How well do first-principles methods describe ZrRhGa (P-62m)?

Lattice constant a: calculated: r²SCAN 7.255 Å | measured: 7.214 Å (X-ray diffraction)
Lattice constant c: calculated: r²SCAN 3.33 Å | measured: 3.367 Å (X-ray diffraction)